Simulation summary

crystal  space group  case  functional  remark  result  experiment
δ′-NbN  P6_3/mmc  initial space group P63/mmc, form 2  r2SCAN meta-GGA  -  density ρ 8.333 g/cm^3; mean nearest-neighbour (NN) spacing 2.210 Å; lattice parameter a 2.970 Å; unit cell dimension c 5.579 Å; min. NN distance for Nb 2.210 Å  a = 2.968, c = 5.549 Å (δ', anti-NiAs type, 298 K); NbN (phase not stated): density 8470 kg/m³, or 8.47 g/cm³
ordered Ba0.5Ca0.5O  P-6m2  -  DFT (PBEsol)  -  formation energy from the elements -2.65 eV/atom  -
Mg7V  I4/mmm  under biaxial strain of -2.4% in the (110) plane  DFT (PBE)  -  DOS near EF (about ±0.4 eV) 0.511 states/eV per atom; maximum spin magnetic moment on a single atom 2.495 Bohr magnetons; strain energy per atom 3.410 meV/atom; mean in-plane normal stress in the tension-positive convention -1.259 GPa  -
cubic Laves phase LaMg2  -  -  PET-MAD-S 1.6 (machine-learned potential)  -  atomic volume 28.0 Å³ per atom  volume 28.27 Å³/atom (diffraction)
L11 NiCu  -  under biaxial strain of -1% in the (0001) plane  EAM (force field)  -  atomic volume 11.2 Å³ per atom  -
Mg3P2  Pn-3m  -  r2SCAN meta-GGA  -  calculated energy gap 1.39 eV  Mg3P2 (Ia-3): band gap 1.6 eV (approximate value)
A15 Nb3Sb  -  under biaxial strain of +0.8% in the (001) plane  DFT (PBEsol)  -  atomic volume 18.1 Å³ per atom  unstrained Nb3Sb (Pm-3n): volume 18.24 Å³/atom (diffraction)
CaHfPd10  P6/mmm  -  revTPSS  doubtful: it includes the strain energy of another functional's geometry  formation energy from the elements -0.23 eV/atom  -
GaB3P4  P-43m  -  PET-MAD-S 1.6 (machine-learned potential)  -  atomic volume 13.6 Å³ per atom  -
Li5NbO5  C2/m  -  HSE06 hybrid DFT  -  calculated energy gap 4.65 eV  -
La4NiOS6  P63mc  -  DFT (PBE)  -  maximum spin magnetic moment on a single atom 1.246 Bohr magnetons  -
ordered LiTa0.5Nb0.5O3  C2  under biaxial strain of -1.5% in the (001) plane  MACE-MPA-0 (machine-learned potential)  -  strain energy per atom 4.142 meV/atom; mean in-plane normal stress in the tension-positive convention -3.607 GPa  -
Mn6InSb  P-6m2  no spin  MS2  -  calculated energy gap 0.00 eV  -
BaSr3F8  R-3m  +1% biaxial strain in the (0001) plane  PET-MAD-S 1.6+D3(BJ) (machine-learned potential)  -  atomic volume 17.1 Å³ per atom  -
La2FeHfS6  Fm-3m  -  PW91  doubtful: the gap is so narrow that the bands may be crossed or inverted  calculated minimum direct band gap 0.621 eV  -
InLiO  Pmmm  external pressure of 15 GPa  DFT (PBEsol)  -  DOS near EF (about ±0.4 eV) 0.124 states/eV per atom  -